Computed values

Compound	Functional	Atomic volume [Å^3/atom]	experiment
heazlewoodite-type Ni₃Se₂	DFT (PBEsol)	14.5	volume 15.21 Å³/atom (diffraction)